Simulation summary

compound & symmetry & system & functional & V/N [A^3/atom] & lab value \\
\hline
Bi2Sn2O5 & No. 4 & - & r2SCAN+rVV10 & 16.4 & - \\
CuBi3 & No. 147 & - & r2SCAN+rVV10 & 29.3 & - \\
Li11Cr3Ti4O18 & No. 12 & - & r2SCAN+U & 8.8 & - \\
RuSiO6 & P-3 & - & r2SCAN+U+rVV10 & 15.2 & - \\
RaBaCuInS4 & No. 14 & NM calculation & r2SCAN meta-GGA & 26.3 & - \\
CuCo2O3 & No. 186 & - & r2SCAN+U & 10.6 & - \\
Ag4P3 & No. 2 & NM calculation & r2SCAN+rVV10 & 18.1 & - \\
SrMo2O7 & No. 14 & - & r2SCAN meta-GGA & 15.8 & - \\
FeGaGe2 & No. 129 & - & r2SCAN meta-GGA & 16.8 & - \\
NiCr3O6 & No. 148 & - & r2SCAN+U & 9.7 & - \\
ScTaO3S & C2/m & - & r2SCAN+rVV10 & 13.5 & - \\
WRuIr2Pt & No. 12 & - & r2SCAN meta-GGA & 14.5 & - \\
AlIrO3 & No. 160 & - & r2SCAN meta-GGA & 10.0 & - \\
NbAuSn2 & No. 38 & - & r2SCAN meta-GGA & 21.2 & - \\
CaMn2N3 & No. 13 & - & r2SCAN meta-GGA & 12.2 & - \\
AgSbO3 & Fd-3m & - & r2SCAN meta-GGA & 13.6 & volume = 13.44 Å³/atom (298 K, diffraction) \\